DFT results

GeSi<sub>7</sub> in Cm, No. 8, starting from the monoclinic Cm structure by r²SCAN (remark: doubtful: it includes the strain energy of another functional's geometry) => total energy with respect to the P1 structure -0.12 meV atom⁻¹
NiScLaO<sub>4</sub> in I4mm, No. 107 by PBEsol => net magnetic moment μ 0.06 Bohr magnetons per atom
NbTaSrLi<sub>2</sub>O<sub>7</sub> in Cmcm, No. 63 by PBE => hole eff. mass (directional harmonic avg.) 1.647 m_e
Sn<sub>2</sub>S<sub>3</sub>Se in P3m1, No. 156, (11-20)-plane biaxial strain: -1.5% by PBE0@PBE => computed minimum vertical band gap 2.413 eV
orthorhombic perovskite barium metatitanate, (001)-plane biaxial strain: -2.4% by AM05 => computed minimum vertical band gap 2.531 eV [measured: unstrained BaTiO3 (tetragonal, P4mm): smallest direct gap = 3.13 eV (single crystal, 298 K, from k^2 extrapolation, optical absorption edge)]
trigonal Te in P3221 by LDA (remark: without LO-TO splitting) => highest-frequency Γ mode without LO–TO splitting 126 cm^-1 [measured: highest zone-centre phonon = 140 cm⁻¹ (trigonal, 300 K, Raman scattering)]
Rb2MnF6 in Fm-3m, +1.6% biaxial strain in the (111) plane by HSEsol => maximum local spin moment 2.896 Bohr magnetons
chromium gallium carbide MAX phase, [1-100] axis strained uniaxially by -3% by PW91 => DOS near E<sub>F</sub> (about ±0.2 eV) 0.779 states/eV per atom
LaNbO<sub>4</sub> (lanthanum orthoniobate) in P-4m2, No. 115 by HSEsol => computed electronic band gap 2.71 eV [measured: LaNbO4 (monoclinic fergusonite, C2/c): band gap = 4.35 eV (powder, UV-vis diffuse reflectance)]
CdZnSi2O6 in R3 by PBEsol => volume per atom 9.8 Å³/atom
GaInAsP in Cm, No. 8 by PBE => volume per atom 25.0 Å³/atom
Ga<sub>2</sub>O<sub>3</sub> (gallium sesquioxide) in R-3, No. 148, lattice fixed to that of Al<sub>2</sub>O<sub>3</sub> by PBEsol => computed electronic band gap 3.86 eV [measured: unstrained Ga2O3 (C2/m): band gap = 4.9 eV (bulk)]